Formula	Space group	Functional	Remark	Energy of formation [eV/atom]	measured
LiAlSi2O6	C2/c	rev-vdW-DF2	-	-2.92	formation enthalpy = -3045 kJ/mol (spodumene, 298 K)
CuNb3O8	P21/c	r²SCAN+D4	-	-2.62	-
D019 CdMg₃	-	revPBE	-	-0.07	formation enthalpy = -22.6 kJ/mol for CdMg3 (298 K)
intermetallic ScAu₂	I4/mmm, No. 139	PBE0	-	-0.85	formation enthalpy = -250.2 kJ/mol (high-temperature direct synthesis calorimetry)
CuP₂ (copper diphosphide)	P2₁/c, No. 14	revTPSS	-	-0.05	formation enthalpy = -29 kcal/mol (298 K)
Sn₂P₂Se₆ (tin hexaselenohypodiphosphate)	P2₁/c, No. 14	vdW-DF3-opt2	-	-0.25	-
NaInO₂ (sodium indate)	R3̄m, No. 166	r²SCAN	-	-1.89	-
Be₄B (tetraberyllium boride)	P4/nmm, No. 129	GGA-PBE	-	-0.02	formation enthalpy = -18.8 kcal/mol (298 K)
caesium silver indium chloride double perovskite	Fm3̄m, No. 225	vdW-DF-cx	-	-1.56	-
weissbergite (thallium antimony disulfide)	P1̄, No. 2	revPBE+D3	D3 may have made this false	-0.39	-
FeGe₂ (iron digermanide)	I4/mcm, No. 140	MS2	-	-0.12	-
K3Ta2AsS11	Cc	BLYP	it relaxed far from the starting structure	-0.89	-